Calculated properties

cadmium(II) oxide [Fm-3m, cubic], +1.6% uniaxial strain along [111] | DFT-r2SCAN | lattice constant a: 4.714 Å | density: 8.142 g/cm³ | mean distance to the nearest neighbour: 2.357 Å | shortest distance from Cd to its first shell of neighbours: 2.357 Å | longest distance from Cd to its first shell of neighbours: 2.357 Å | mean transverse strain: -0.536 %; vs experimental value: unstrained CdO (Fm-3m): a = 4.689 Å (298 K); unstrained CdO (cubic, Fm-3m): density 8.15 g/cm³ (298 K)
ZrSiSe [P4/nmm] | DFT-PBEsol | elastic constant C44: 88.57 GPa | Poisson's ratio (Hill average): 0.217 | longitudinal speed of sound in a polycrystal: 6.092 km/s | transverse speed of sound in a polycrystal: 3.663 km/s | elastic Debye temperature: 459.8 K
ordered AlAs0.5Sb0.5 [P-4m2, tetragonal] | PET-OMat-S (machine-learned potential) (remark: doubtful) | mean lattice thermal conductivity at 300 K: 37.74 W/(m K) | lattice thermal conductivity across the c axis at 300 K: 39.73 W/(m K) | lattice thermal conductivity along the c axis at 300 K: 33.76 W/(m K) | mean lattice thermal conductivity at 300 K with a single isotope of each element: 38.38 W/(m K)
CuAu-ordered GaAlAs2 [P-4m2] | DFT-PBEsol (remark: without LO-TO splitting) | highest zone-center phonon: 367 cm⁻¹
zinc-blende BP [F-43m], -4.5% biaxial strain in the (111) plane | PET-MAD-S 1.6 (machine-learned potential) | mean lattice thermal conductivity at 300 K: 764.9 W/(m K) | lattice thermal conductivity across the c axis at 300 K: 794.1 W/(m K) | lattice thermal conductivity along the c axis at 300 K: 706.4 W/(m K) | mean lattice thermal conductivity at 300 K with a single isotope of each element: 885.0 W/(m K); vs experimental value: unstrained BP (F-43m): thermal conductivity 350 W/(m K) (300 K), thermal conductivity 490 W/(m K); unstrained BP (zincblende, F-43m): thermal conductivity 4.6 W/(cm K)
defect chalcopyrite mercury gallium telluride | DFT-r2SCAN (remark: doubtful: it includes the strain energy of another functional's geometry) | formation energy: -0.36 eV per atom
lutetium gold germanide LuAuGe [P63mc, hexagonal], at 8 GPa | DFT-PBEsol (remark: doubtful) | density of states within about 0.2 eV of the Fermi level: 0.146 states/eV per atom
calcium magnesium disilicate [R-3, rhombohedral] | DFT-PBEsol | lowest optical phonon at the zone centre (negative if imaginary): 157.4 cm⁻¹ | mean electronic relative permittivity: 2.928 | mean linear thermal expansion coefficient at 300 K: 6.658 10⁻⁶/K | thermal expansion coefficient across the c axis at 300 K: 6.104 10⁻⁶/K | thermal expansion coefficient along the c axis at 300 K: 7.764 10⁻⁶/K | mean Grüneisen parameter at 300 K: 1.042; vs experimental value: CaMgSi2O6 (C2/c): linear thermal expansion coefficient 11.1 10⁻⁶/K (single crystal, 297 to 1273 K, high-temperature single-crystal X-ray diffraction), linear thermal expansion coefficient 6.46 10⁻⁶/K (single crystal, along c, 297 to 1273 K, high-temperature single-crystal X-ray diffraction); CaMgSi2O6 (diopside, C2/c): Grüneisen parameter 0.9 (at normal volume (V/V0 = 1))
ordered Hf0.25Ti0.75H2 [I4/mmm, tetragonal] | TPSS (remark: doubtful: it includes the strain energy of another functional's geometry) | energy of mixing from TiH2 and HfH2 in the I4/mmm structure: 2.548 meV/atom
B2 W0.5Mo0.5 | revPBE | volume: 16.0 Å³ per atom
cubic zinc(II) sulfide, -2% biaxial strain in the (001) plane | DFT-PBE | energy relative to the unstrained cell: 5.046 meV/atom | mean in-plane stress, positive in tension: -1.873 GPa
In2AlP3 [I-4m2] | DFT-PBEsol | bulk modulus: 73 GPa
barium monosilicide [Cmcm, orthorhombic] | PET-OMAD-S (machine-learned potential) | lowest optical phonon at the zone centre (negative if imaginary): 62.71 cm⁻¹
calcium gallium carbide CaGaC [P4/nmm, tetragonal] | DFT-PBEsol (remark: without LO-TO splitting) | highest zone-center phonon: 638 cm⁻¹
strontium magnesium antimonide SrMg2Sb2 [P-3m1, trigonal], +2% biaxial strain in the (0001) plane | DFT-PBEsol | lattice constant a: 4.796 Å | lattice constant c: 7.654 Å | density: 4.136 g/cm³ | mean distance to the nearest neighbour: 2.992 Å | shortest distance from Sr to its first shell of neighbours: 3.380 Å | longest distance from Sr to its first shell of neighbours: 3.380 Å; vs experimental value: unstrained SrMg2Sb2 (Al2CaSi2 type, P-3m1): density 4.2 g/cm³ (X-ray density); unstrained SrMg2Sb2 (P-3m1): a = 4.701, c = 7.822 Å (polycrystal, powder X-ray diffraction)
zircon lutetium vanadate | DFT-PBEsol (remark: without LO-TO splitting) | highest zone-center phonon: 906 cm⁻¹; vs experimental value: highest zone-centre phonon 899 cm⁻¹ (Raman)
lead sulphide [P63/mmc, hexagonal] | DFT-PBEsol | calculated band gap: 0.00 eV; vs experimental value: PbS (Fm-3m): band gap 0.41 eV (direct)
rock-salt tin(II) sulfide | rSCAN | volume: 24.5 Å³ per atom; vs experimental value: volume 24.39 Å³/atom (diffraction)
BeSO4 [I-4], +2.4% biaxial strain in the (001) plane | DFT (LDA) (remark: doubtful) | hole mass (harmonic mean over directions): 4.216 m_e
β-tin elemental silicon | WC | calculated band gap: 0.00 eV; vs experimental value: Si (diamond structure, Fd-3m): band gap 1.1 eV (0 K)
titanium molybdenum germanide TiMoGe2 [P4mm, tetragonal] | DFT-PBEsol | volume: 15.2 Å³ per atom
ordered Ge0.5Si0.5C [P-4m2, tetragonal], +0.5% uniaxial strain along [001] | vdW-DF-cx | hole mass (harmonic mean over directions): 0.406 m_e | energy relative to the unstrained cell: 0.239 meV/atom | uniaxial stress, positive in tension: 1.386 GPa
D022 niobium trialuminide, at 5 GPa | DFT-PBEsol | density of states within about 0.2 eV of the Fermi level: 0.126 states/eV per atom | Drude plasma energy (mean over directions): 1.689 eV | Drude plasma energy (in the basal plane): 1.661 eV | Drude plasma energy (along c): 1.742 eV | resistivity times mean free path, ρλ (mean over directions): 81.61 10⁻¹⁶ Ω m² | resistivity times mean free path, ρλ (in the basal plane): 82.97 10⁻¹⁶ Ω m²
Mo2NbCN2 [I4mm, tetragonal] | DFT-PBEsol (remark: without LO-TO splitting) | highest zone-center phonon: 676 cm⁻¹
CsI [Fm-3m] | DFT-r2SCAN | volume: 59.2 Å³ per atom; vs experimental value: CsI (Pm-3m): volume 47.62 Å³/atom (diffraction)
intermetallic NiCuAl [I4mm, tetragonal] | MACE-MPA-0 (machine-learned potential) | volume: 12.1 Å³ per atom
CdGeN2 [R-3m], on the lattice of ZnGeN2 | DFT-PBEsol | hole mass (harmonic mean over directions): 0.541 m_e
CdZnSSe [P3m1] | DFT-PBEsol | calculated smallest direct gap: 0.575 eV; vs experimental value: Cd0.5Zn0.5S0.5Se0.5 (wurtzite, P63mc): band gap 2.43 eV (film, 300 K, optical transmission)
KO3Br [R3m, rhombohedral] | SCAN | calculated band gap: 4.06 eV
lithium palladium oxide Li2PdO2 [Immm, orthorhombic], -2.25% uniaxial strain along [010], other dimensions held | DFT-PBEsol | calculated smallest direct gap: 1.743 eV
rutile SnO2 [P42/mnm], +1% uniaxial strain along [001], other dimensions held | HSE06@PBE | calculated band gap: 2.58 eV; vs experimental value: unstrained SnO2 (P42/mnm): band gap 3.6 eV (bulk)
bcc potassium metal, +2% uniaxial strain along [110], other dimensions held | DFT-r2SCAN | electron-phonon coupling constant λ: 0.107 | electrons' mean free path at 300 K: 61.76 nm; vs experimental value: unstrained K (Im-3m): electron–phonon coupling constant 0.11 (point-contact (transport-like) lambda, free-electron model, point-contact spectroscopy)